Q: What does r2SCAN give for Au2Pb5Tb (Amm2)?
A: The volume per atom is 28.6 Å^3/atom.

Q: What does PBEsol give for H3LiPt (Pm-3m)?
A: The volume per atom is 8.6 Å^3/atom.

Task: estimate the r2SCAN result for Pt2CuZn (Fm-3m).
Answer: volume per atom 13.7 Å^3/atom

Task: estimate the rev-vdW-DF2 result for AsCl3O (Cmc2_1).
Answer: volume per atom 28.1 Å^3/atom

In experiments on Li2S3Sn (C2/c), the volume is 18.06 Å³/atom (296 K, diffraction).
Task: estimate the r2SCAN result for Li2S3Sn (C2/m).
Answer: volume per atom 18.3 Å^3/atom

Q: What does PBE give for Ti2Rh (I4/mcm)?
A: The volume per atom is 16.6 Å^3/atom.

In experiments on FeRu2Sn (Fm-3m), the volume is 14.91 Å³/atom (diffraction).
Task: estimate the r2SCAN result for FeRu2Sn (Fm-3m).
Answer: volume per atom 14.8 Å^3/atom

In experiments on Co3TeO6 (C2/c), the volume is 11.28 Å³/atom (292 K, diffraction).
Q: What does r2SCAN+U give for tricobalt tellurate (R3)?
A: The volume per atom is 10.8 Å^3/atom.

Q: What does r2SCAN give for B4Co3Ni (Pm)?
A: The volume per atom is 7.7 Å^3/atom.

Task: estimate the r2SCAN result for Co3Mn5Sb4 (R3m).
Answer: volume per atom 17.1 Å^3/atom

Q: What does r2SCAN+rVV10 give for potassium cyanamide (C2/m)?
A: The volume per atom is 17.5 Å^3/atom.

Q: What does r2SCAN give for FeGaMn3S6 (P6_3)?
A: The volume per atom is 22.0 Å^3/atom.